DFT results

LDA run on cubic dilithium disulfide (No. 225) finished: electronic density of states near the Fermi level (within about 0.2 eV) = 0.911 states/eV per atom, average Fermi velocity = 4.412 10⁵ m/s
PBEsol run on AlB2-type tantalum diboride (No. 191) finished: electronic density of states near the Fermi level (within about 0.2 eV) = 0.323 states/eV per atom, average Fermi velocity = 8.904 10⁵ m/s, VRH shear modulus G = 210.4 GPa, E_VRH = 517.7 GPa, elastic tensor component C11 = 620.5 GPa, elastic tensor component C12 = 159.8 GPa; vs lab value: shear modulus 228 GPa (powder), Young's modulus 551 GPa (powder)
HSE06+D3(BJ) run on Ga2As2Se3Te3 (P2/m) finished: electronic density of states near the Fermi level (within about 0.2 eV) = 0.191 states/eV per atom
r2SCAN run on MoAu5 (P-62m) finished: electronic density of states near the Fermi level (within about 0.2 eV) = 0.406 states/eV per atom, spin polarisation near the Fermi level = 7.35 %, largest single-site spin moment (m_max) = 1.078 μ_B